Computed values

monoclinic Cu7Pt5 (Cm, monoclinic) (under biaxial strain of -3% in the (001) plane) was studied in PBEsol, where its density of states N(E) averaged over approximately E_F ± 0.4 eV equals 0.600 states/eV per atom, its strain energy equals 15.63 meV/atom and its mean in-plane stress (negative in compression) equals -6.897 GPa.
Within PBEsol, LaCr2Si2 (I4/mmm) (+0.8% uniaxial strain along [110]) is found to have a cell length a of 4.032 Å, a cell parameter along the c axis of 10.64 Å, a D_calc of 5.740 g/cm3, an avg. NN distance r_NN of 2.578 Å, a minimum first-shell distance around La of 3.113 Å and a first-shell La bond distance (max.) of 3.338 Å.
Within rVV10, orthorhombic oxygen (Cmme, orthorhombic) (remark: doubtful: it relaxed to a cell whose proportions differ from the given one's by over 8%) is found to have a m_e* of 0.53 m_e.
Mg3W2N6 (I4/mmm) was studied in PBEsol, where its theoretical bandgap energy equals 0.00 eV.
monoclinic Al3Cu3Ag2Ni2 (Cm, monoclinic) (at 9 GPa) was studied in r²SCAN, where its density of states N(E) averaged over approximately E_F ± 0.2 eV equals 0.355 states/eV per atom.
CsKGe2As2 (P3m1) was studied in r²SCAN, where its ΔE_f equals -0.37 eV/atom.
monoclinic SnZnS (P2_1/m, monoclinic) (lattice parameters set to HgSnS values) was studied in PBEsol, where its avg. NN distance r_NN equals 2.535 Å and its avg. NN distance at the Zn site (6 neighbors) equals 3.029 Å.
orthorhombic ordered Mg0.2Zn0.8O (Immm, orthorhombic) (under biaxial strain of -1% in the (001) plane) was studied in LAK, where its theoretical minimum vertical band gap equals 2.338 eV. Experiment gives Mg0.2Zn0.8O (alloy, Fm-3m) a smallest direct gap of 4.73 eV (film, abstract says band gap).
Rh2ZnPdBi8 (I4/mmm) was studied in HSE03, where its cell volume per atom equals 25.9 Å³ per atom.
monoclinic Mn2Gd2O7 (C2/m, monoclinic) was studied in MS-B86bl, where its density of states N(E) averaged over approximately E_F ± 0.4 eV equals 0.204 states/eV per atom, its degree of spin polarisation around E_F equals 99.63 % and its highest spin moment of any atom equals 6.846 μ_B.
Fe2Ni7 (P-62m) (+2.4% biaxial strain in the (10-10) plane) was studied in PBEsol+DMFT, where its max. long-lived d moment (PM state) equals 2.486 μ_B and its largest unscreened (instantaneous) d-shell local moment equals 2.732 μ_B.
tetragonal Ti2LaBaN5 (P4/mmm, tetragonal) was studied in r²SCAN, where its optical reflectivity at a wavelength of 589 nm equals 21.40 %, its n(589 nm) equals 2.551, its imaginary part of the refractive index at 589 nm equals 0.611, its n(193 nm) equals 1.977 and its imaginary part of the refractive index at 193 nm equals 1.263.
Within r²SCAN, trigonal In2ZrTi3C2 (P-3m1, trigonal) (lattice parameters set to Hf3ZrIn2C2 values) is found to have a density of states N(E) averaged over approximately E_F ± 0.4 eV of 0.377 states/eV per atom.
Within HSE06, tetragonal AlCoSc2 (P4/mmm, tetragonal) (remark: doubtful: it includes the strain energy of another functional's geometry) is found to have a ΔE_f of -0.54 eV/atom.
Within PBEsol, Zr3NbGa2C2 (P-3m1) (P-3m1 order with 0% unlike pairs) is found to have a density of states N(E) averaged over approximately E_F ± 0.4 eV of 0.405 states/eV per atom and an energy relative to the P3m1 ordering of 9.407 meV/atom.
Within HSE06, trigonal Al2Ga4PSb5 (P3m1, trigonal) (under uniaxial strain of +2.25% in the [1-100] direction) is found to have a theoretical minimum vertical band gap of 0.262 eV.
pyrite-type platinum diphosphide was studied in r²SCAN, where its ΔE_f equals -0.80 eV/atom.
Within PBEsol, α-boron oxide (P3_121, trigonal) (initialized in the P3121 phase) is found to have a theoretical minimum vertical band gap of 6.588 eV.
tetragonal silica (I4_1/amd, tetragonal) was studied in LDA, where its ΔE_f equals -2.98 eV/atom. Experiment gives SiO2 (low quartz (α-quartz), P3121) a formation enthalpy of -910.9 kJ/mol (298 K).
Within PBEsol, Au7Cu2 (P-31m) (remark: without LO-TO splitting) is found to have a top zone-centre optical mode of 177 cm^-1.
Nb2VCr (P4/mmm) was studied in r²SCAN (remark: without LO-TO splitting), where its top zone-centre optical mode equals 268 cm^-1.
cubic PbAuDy (F-43m, cubic) was studied in MS-B86bl, where its density of states N(E) averaged over approximately E_F ± 0.2 eV equals 2.660 states/eV per atom, its average electron speed at the Fermi level equals 0.592 10⁵ m/s, its degree of spin polarisation around E_F equals -91.59 % and its highest spin moment of any atom equals 4.593 μ_B.
Within SOGGA, tetragonal Ga4Ni5Mn (P4/mmm, tetragonal) (at 10 GPa) is found to have a magnetic moment of 0.40 Bohr magnetons per atom.
tetragonal SrTe3 (P-42_1m, tetragonal) was studied in PBEsol (remark: without LO-TO splitting), where its top zone-centre optical mode equals 156 cm^-1.